GaB<sub>4</sub>As<sub>3</sub>Sb<sub>2</sub> (space group R3m)
functional: DFT-PBEsol
atomic volume: 17 A^3/atom

Pd<sub>4</sub>Ni<sub>2</sub>Mg<sub>3</sub>Sb<sub>3</sub> (space group Imm2)
functional: DFT-PBEsol
atomic volume: 16 A^3/atom

PdZr<sub>6</sub>Sb (space group Pm-3)
functional: MACE-MPA-0 (machine-learned potential)
atomic volume: 21 A^3/atom

NiRh<sub>3</sub>Ca<sub>2</sub> (space group R-3m), -1% [1-100] uniaxial strain
functional: DFT-PBEsol
atomic volume: 17 A^3/atom

S1 Se2 Si2 Te1 (space group No. 8)
functional: optPBE-vdW
atomic volume: 31 A^3/atom

potassium metaaluminate (space group P-3m1)
functional: DFT-PBEsol
atomic volume: 11 A^3/atom
lab value: KAlO2 (Pbca): volume 14.35 Å³/atom (diffraction)

silver(I) hexafluoroantimonate (space group R-3), under 6 GPa pressure
functional: DFT-PBEsol
atomic volume: 13 A^3/atom
lab value: AgSbF6 (Ia-3) at ambient pressure: volume 14.70 Å³/atom (diffraction)

Si2Te3S (space group C2)
functional: DFT-PBEsol
atomic volume: 30 A^3/atom